Computed values

GGA-PBEsol predicts that Ca2LaNbO6 in Pmm2 has a volume of 17.0 Å³ per atom.
GGA-PBEsol gives CoFeMn$_{2}$ in Pmm2 (-1% [001] uniaxial strain) (remark: doubtful) a volume of 10.0 Å³ per atom.
revPBE predicts that O$_{4}$VW in Cmmm has a volume of 11.0 Å³ per atom.
GGA-PBEsol gives Sr4MoFe3O12 in P4/mmm (-3% uniaxial strain along [100]) a volume of 11.3 Å³ per atom.
GGA-PBE predicts that LaLiP$_{2}$Pb in Pmmm (+1.5% [100] uniaxial strain) has a volume of 22.4 Å³ per atom.
optB88-vdW predicts that ordered SnSe$_{0.5}$Te$_{1.5}$ in P3m1 has a volume of 33.0 Å³ per atom.
r²SCAN gives O$_{9}$Pb$_{3}$SnTi$_{2}$ in P4/mmm (at a pressure of 6 GPa) a volume of 12.3 Å³ per atom.
GGA-PBEsol predicts that C$_{3}$NbTaTi in P3m1 has a volume of 10.6 Å³ per atom.
MACE-MPA-0 (machine-learned potential) gives Mg2H2SiO5 in Imm2 a volume of 12.0 Å³ per atom.
EAM (force field) gives B2 CoFe (biaxial ε$_{∥}$ = -3%, (001) plane) a volume of 11.2 Å³ per atom. When unstrained CoFe (Pm-3m) is measured, the volume is 11.66 Å³/atom (diffraction).
CHGNet 0.3.0 (machine-learned potential) gives hexagonal InNi$_{2}$ in P6$_{3}$/mmc (at a pressure of 2.5 GPa) a volume of 13.8 Å³ per atom. As measured, InNi2 (P63/mmc) at ambient pressure has a volume of 12.97 Å³/atom (diffraction).
PET-OMAD-S (machine-learned potential) predicts that TaNb3P4 in C2 (+2% uniaxial strain along [100]) has a volume of 15.7 Å³ per atom.
LDA predicts that zinc-blende CdTe in F-43m has a volume of 32.9 Å³ per atom. As measured, CdTe (F-43m) has a volume of 34.01 Å³/atom (diffraction).
MACE-MPA-0 (machine-learned potential) gives GaSc6AlN8 in Pmm2 a volume of 10.9 Å³ per atom.
PBE+D3(BJ) gives AlB$_{3}$N$_{4}$ in Pmm2 a volume of 10.3 Å³ per atom.
PBE+D3(BJ) gives 1T-hafnium(IV) selenide a volume of 24.3 Å³ per atom.
GGA-PBEsol gives AuCu$_{2}$Sn in Ama2 a volume of 15.7 Å³ per atom.
MACE-MPA-0 (machine-learned potential) gives scandium sesquioxide in C2/m a volume of 12.4 Å³ per atom. Measurements on Sc2O3 (Ia-3) find a volume of 11.80 Å³/atom (diffraction).
PET-OMat-S+D3(BJ) (machine-learned potential) predicts that HfNiSi in F-43m (at 8 GPa) has a volume of 14.9 Å³ per atom.
GGA-PBE gives CdHgZn2S4 in Cm (at 6 GPa) a volume of 21.3 Å³ per atom.
GFN1-xTB (tight binding) gives NbW3Se8 in Imm2 (-2% biaxial strain in the (010) plane) a volume of 17.9 Å³ per atom.
r²SCAN predicts that CaF2-type Ga$_{2}$Pt has a volume of 17.4 Å³ per atom. In the lab, it shows a volume of 17.21 Å³/atom (diffraction).
GGA-PBEsol gives BaBiBrO$_{2}$ in I4mm (+2% [110] uniaxial strain) a volume of 22.5 Å³ per atom.
r2SCAN+rVV10 gives MoTaTe$_{4}$ in P2/m a volume of 26.7 Å³ per atom.
LDA gives fluorite hafnium(IV) oxide a volume of 10.4 Å³ per atom. Experiment gives HfO2 (Fm-3m) a volume of 11.15 Å³/atom (diffraction).
GGA-PBE gives Al$_{3}$RuTa$_{4}$ in Im$\bar{3}$m a volume of 16.4 Å³ per atom.
r²SCAN predicts that lanthanum digermanide in P6/mmm has a volume of 24.2 Å³ per atom.
r²SCAN predicts that CdZn2O3 in Imm2 (-1.5% biaxial strain in the (001) plane) has a volume of 13.0 Å³ per atom.
GGA-PBE predicts that tetragonal PbTiO3 in P4mm (at 4 GPa) has a volume of 12.7 Å³ per atom. Experiment gives PbTiO3 (P4mm) at ambient pressure a volume of 12.67 Å³/atom (158 K, diffraction).
rev-vdW-DF2 predicts that ordered SnMoS$_{3.5}$Se$_{0.5}$ in P3m1 has a volume of 20.5 Å³ per atom.
GGA-PBEsol gives Zr2NbN3 in P-3m1 a volume of 11.3 Å³ per atom.
r²SCAN predicts that ZnTe in F-43m (at 4 GPa) has a volume of 26.4 Å³ per atom. Experiment gives ZnTe (F-43m) at ambient pressure a volume of 28.22 Å³/atom (diffraction).